First-principles data

PET-MAD-S 1.6+D3(BJ) (machine-learned potential) predicts that Y2Sc3Al2N7 [R3m, rhombohedral] ((0001) biaxial strain, ε = +1%) has an E_strain of 3.301 meV atom⁻¹ and an avg. in-plane stress (+ = tension) of 4.591 GPa.
r²SCAN gives InAu7O4 [C2/m, monoclinic] an average volume per atom of 19 Å^3/atom.
PET-OMat-S (machine-learned potential) gives Sr2MgMoO6 [I4/m] an average volume per atom of 13 Å^3/atom. As measured, Sr2MgMoO6 (P-1) has a volume of 12.27 Å³/atom (diffraction).
GGA-PBE gives TiMn6Ge6 [P6/mmm, hexagonal] a largest single-site spin moment (m_max) of 2.150 μB.
rigid-ion Morse (force field) gives Cu2ZnSnO4 [P-3m1] (-1% biaxial strain in the (0001) plane) an E_strain of 1.907 meV atom⁻¹ and an avg. in-plane stress (+ = tension) of -2.364 GPa.
GGA-PBEsol gives Cs2SnGeBr6 [P4/mmm, tetragonal] an average volume per atom of 36 Å^3/atom.
PET-OMat-S (machine-learned potential) predicts that Pb2HfTiO6 [R3m, rhombohedral] ((11-20) biaxial strain, ε_∥ = +1.5%, ε_⊥ = 0) has an E_strain of 4.695 meV atom⁻¹ and an avg. in-plane stress (+ = tension) of 3.465 GPa.
LDA gives TaVN2 [P4/mmm, tetragonal] a mean Fermi velocity ⟨v_F⟩ of 5.049 10⁵ m/s.
LDA gives Ga5Al3N8 [Cm, monoclinic] (Cm configuration, 50% heteroatomic pairs) (remark: doubtful: it includes the strain energy of another functional's geometry) a heat of formation of -1.1 eV/atom.
HSE06@PBE gives corundum-type In2O3 [R-3c] (+1.5% shear strain between [1-100] and [0001]) a theoretical electronic band gap of 2.7 eV. Experimentally, unstrained In2O3 (corundum type, R-3c) has a band gap of 3.0 eV (approximate).
LDA predicts that CoNi2Si6 [Immm, orthorhombic] (remark: doubtful: it includes the strain energy of another functional's geometry) has a heat of formation of -0.5 eV/atom.
PBEsol0 predicts that HgZnSe2 [R3m] has a theoretical minimum direct band gap of 1.411 eV.
GGA-PBEsol predicts that LaMn4Al8 [I4/mmm, tetragonal] ((001) biaxial strain, ε = -1.5%) has a cell parameter a of 8.707 Å, a length of lattice vector c of 5.165 Å, a density of 4.873 g cm⁻³, a mean distance to the closest neighbouring atom of 2.607 Å, a shortest La–neighbor distance in the first coordination shell of 2.971 Å and a d_max from La to its first coordination shell of 3.338 Å. Experimentally, unstrained LaMn4Al8 (ThMn12 type, I4/mmm) has a = 9.02, c = 5.16 Å.
PET-OMat-S (machine-learned potential) predicts that B20 NiSi [P213] has an average volume per atom of 11 Å^3/atom. In the lab, NiSi (Pnma) shows a volume of 12.15 Å³/atom (diffraction).
GW (G₀W₀@LDA) gives Cu2O [Pn-3m, cubic] ((001) biaxial strain, ε = +4.5%) a theoretical minimum direct band gap of 1.098 eV. Experiment gives unstrained Cu2O (cuprite, Pn-3m) a band gap of 2.17 eV.
GGA-PBEsol predicts that WC-type NbN (at 12 GPa) has a ΔV/V of -3.255 %.